| compound | space group | system | method | remark | result | experiment |
|---|---|---|---|---|---|---|
| CoRh7Ru6 | No. 156 | biaxially strained by +1% in the (0001) plane | DFT-PBE | - | atomic volume 13.9 Å3/atom | - |
| Co2PBr | P-6m2 | -1.5% biaxial strain in the (0001) plane | DFT-PBE | doubtful | density of states N(E) averaged over approximately EF ± 0.2 eV 0.448 states/eV per atom | - |
| half-Heusler SnCuMg | - | - | PET-OMAD-S (machine-learned potential) | - | arithmetic mean of the Voigt and Reuss shear moduli 36.54 GPa; VRH Young's modulus 92.86 GPa; elastic tensor component C11 113.9 GPa; elastic tensor component C12 44.28 GPa; elastic tensor component C44 37.75 GPa; Poisson's ratio (Voigt–Reuss–Hill average) 0.271 | - |
| InGaSb2 | Pm | - | HSEsol | doubtful: it includes the strain energy of another functional's geometry | total energy minus that of the Cm configuration in which 58% of pairs are unlike 5.601 meV atom⁻¹ | - |
| NiNa2O6 | No. 148 | - | DFT-PBE | - | calculated band gap Eg 0.00 eV | - |
| GaAgSTe | No. 160 | - | DFT-PBEsol | - | formation energy from the elements -0.30 eV atom⁻¹ | - |
| alpha-Sn | Fd-3m | - | DFT-PBEsol | - | compression modulus 42 GPa | bulk modulus 43 GPa (diamond cubic (alpha)) |
| PbGe3 | No. 187 | - | LAK | - | density of states N(E) averaged over approximately EF ± 0.2 eV 0.095 states/eV per atom | - |
| TaInO4 | No. 65 | biaxially strained by +2% in the (100) plane | GW (G0W0 from PBE) | - | calculated band gap Eg 3.70 eV | - |
| SnPSe3 | No. 12 | - | WC | - | hole eff. mass (directional harmonic avg.) 0.401 m_0 | - |
| WBiLiO6 | No. 74 | - | r²SCAN+rVV10 | - | effective mass of electrons 0.76 m_0 | - |
| ordered Ge0.125Si0.875 | No. 215 | +1% uniaxial deformation along [111] | Tersoff (force field) | - | wavenumber of the lowest-lying optical phonon at the Brillouin zone centre (negative if imaginary) 202.5 cm^-1 | - |
| HfMoP2 | Imm2 | -1.2% uniaxial strain along [100] | DFT-PBE | - | largest Hf–ligand distance in the first coordination shell 2.620 Å; mean transverse normal strain 0.388 % | - |
| Sn2Cu3Co3 | No. 25 | -1.2% uniaxial deformation along [100] | DFT-PBEsol | - | cell parameter a 4.188 Å; b-axis lattice constant 5.332 Å; c-axis length 4.618 Å; ρ 9.740 g cm⁻³; avg. NN distance rNN 2.533 Å; shortest Cu–X distance (X in the first shell) 2.470 Å | - |
| ordered SnGe0.5Si1.5N4 | No. 6 | biaxially strained by -3% in the (001) plane | PBE0@PBE | - | calculated band gap Eg 3.87 eV | - |
| ReMo3S8 | No. 25 | - | optB88-vdW | - | calculated band gap Eg 0.00 eV | - |
| ordered In0.2Ga0.8Sb | No. 44 | - | SevenNet-l3i5 (machine-learned potential) | without LO-TO splitting | maximum zone-center phonon frequency (no LO-TO splitting) 184 cm^-1 | - |
| NiZr6Te2 | No. 189 | - | rSCAN | - | density of states N(E) averaged over approximately EF ± 0.2 eV 0.539 states/eV per atom | - |
| tulameenite (CuPt2Fe) | - | - | WC | not the ground state | density of states N(E) averaged over approximately EF ± 0.2 eV 0.746 states/eV per atom; mean Fermi velocity ⟨vF⟩ 3.744 10⁵ m/s; spin polarization near the Fermi level -58.65 %; maximum spin magnetic moment on a single atom 3.151 μB | - |
| TlAgTiMg | No. 216 | constrained to the MgHfAgTl lattice | DFT-PBEsol | without LO-TO splitting | maximum zone-center phonon frequency (no LO-TO splitting) 233 cm^-1 | - |
| ordered W0.5Mo0.5S0.5Se1.5 | No. 31 | biaxially strained by +1% in the (010) plane | PBE+D3(BJ) | - | calculated minimum direct energy gap 0.950 eV | - |
| SnBaCSe | No. 160 | external pressure of 2 GPa | PET-OMat-S (machine-learned potential) | - | atomic volume 30.5 Å3/atom | - |
| Ag5AsBr2 | No. 166 | - | DFT-PBE | doubtful: it includes the strain energy of another functional's geometry | formation energy from the elements -0.02 eV atom⁻¹ | - |
| AlBiPAs | No. 156 | constrained to the InAlPAs lattice | MACE-MPA-0 (machine-learned potential) | without LO-TO splitting | maximum zone-center phonon frequency (no LO-TO splitting) 415 cm^-1 | - |
| SnPb6S7 | No. 148 | - | DFT-PBEsol | - | cell parameter a 11.01 Å; c-axis length 10.17 Å; ρ 7.407 g cm⁻³; avg. NN distance rNN 2.916 Å | - |
| Li2NaF3 | No. 139 | - | HSE06@PBE | - | calculated minimum direct energy gap 9.491 eV | - |
| Ga4As3N | No. 215 | - | optB86b-vdW | - | calculated band gap Eg 0.00 eV | - |
| Ni2CoFe | No. 216 | - | SevenNet-l3i5 (machine-learned potential) | - | atomic volume 11.0 Å3/atom | - |
| ordered Si0.5Ge0.5 | No. 40 | strained +3% in shear between [001] and [010] | DFT-PBE | - | energy relative to the unstrained structure 4.083 meV atom⁻¹; σ_shear 1.963 GPa | - |
| α-PbCsI3 | - | external pressure of 4 GPa | PBE+D3(BJ) | without LO-TO splitting | maximum zone-center phonon frequency (no LO-TO splitting) 131 cm^-1 | - |
| ordered W0.5Mo0.5SSe | No. 156 | biaxially strained by -2% in the (0001) plane | PBE+D3(BJ) | - | atomic volume 17.9 Å3/atom | - |
| ordered LiGa0.5Al0.5O2 | No. 164 | - | DFT-PBEsol | - | formation energy from the elements -2.23 eV atom⁻¹ | - |